Calculated properties

Q: What does DFT (PBE) give for LiSbSeTe (space group P3m1)?
A: The lowest optical-branch frequency at the BZ center (negative for an imaginary mode) is 58.49 cm⁻¹.

Q: What does EAM (force field) give for dhcp Pd (space group P6_3/mmc)?
A: The C44 is 38.54 GPa, the Poisson's ratio (Hill) is 0.382, the speed of sound (longitudinal, polycrystalline) is 4.657 km/s, the polycrystalline shear wave velocity is 2.032 km/s and the θ_D^el is 278.4 K.
In the lab, Pd (Fm-3m) shows a Poisson's ratio of 0.39 (polycrystal, 295 K), a transverse speed of sound of 1932 m/s (polycrystal, 293 K) and a Debye temperature of 275 K. In the lab, Pd (fcc, Fm-3m) shows a longitudinal speed of sound of 4540 m/s, or 4.54 km/s (293 K).

Task: estimate the DFT (PBEsol) result for TaTi3Si4 (space group Pm).
Answer: electronic DOS in a window of about ±0.2 eV centered on the Fermi energy 0.480 states/eV per atom

Q: What does DFT (PBE) give for Ti2Nb2Ni2C (space group I-4m2)?
A: The volume per atom is 14 Å³ per atom.

Task: estimate the DFT (PBEsol) result for gamma-Si3N4 (P = 4 GPa).
Answer: calculated energy band gap 3.3 eV
When Si3N4 (c (cubic), Fd-3m) at ambient pressure is measured, the band gap is 4.8 eV.

Task: estimate the MACE-MPA-0 (machine-learned potential) result for AlB2Sb2P (space group P3m1) (remark: without LO-TO splitting).
Answer: highest Γ-point phonon frequency 589 cm⁻¹

Q: What does RPBE give for PtPdCo2Ge4 (space group Pm) (remark: doubtful: it includes the strain energy of another functional's geometry)?
A: The enthalpy of formation is -0.2 eV/atom.

Task: estimate the DFT (PBEsol) result for wurtzite InP ((11-20) biaxial strain, ε = -3%) (remark: doubtful).
Answer: electron effective mass m* 0.07 m₀
In the lab, InP (P63mc) shows an electron mass of 0.078 m_e (nanostructure, along c, magneto-photoluminescence up to 29 T).

Q: What does DFT-LDA give for Sn2Si3Ge5 (space group Imm2)?
A: The lowest optical-branch frequency at the BZ center (negative for an imaginary mode) is 56.68 cm⁻¹.

Q: What does DFT (PBEsol) give for kesterite-type Cu2ZnSnSe4 ((001) biaxial strain, ε = -2.25%)?
A: The volume per atom is 22 Å³ per atom.
As measured, unstrained Cu2ZnSnSe4 (I-42m) has a volume of 22.93 Å³/atom (diffraction).

Task: estimate the PET-OMAD-S (machine-learned potential) result for Sn3GeSi3 (space group Cm).
Answer: compression modulus 59 GPa

Q: What does DFT (PBE) give for BaHf3O6 (space group R32) (remark: doubtful: it includes the strain energy of another functional's geometry)?
A: The enthalpy of formation is -2.9 eV/atom.

Task: estimate the DFT (PBEsol) result for MgGeO3 (space group R32) (+1.2% biaxial strain in the (0001) plane).
Answer: E_strain 3.091 meV atom⁻¹ and ⟨σ_∥⟩ (tension positive) 4.565 GPa

Q: What does DFT (PBE) give for CuPF4 (space group R-3m)?
A: The electron effective mass m* is 1.31 m₀.

Task: estimate the r2SCAN meta-GGA result for MoSi3C4 (space group P3m1).
Answer: enthalpy of formation 0.0 eV/atom

Q: What does DFT-LDA give for MgSn2Cd2S5 (space group Imm2) ((010) biaxial strain, ε = +1.6%)?
A: The calculated energy band gap is 0.0 eV.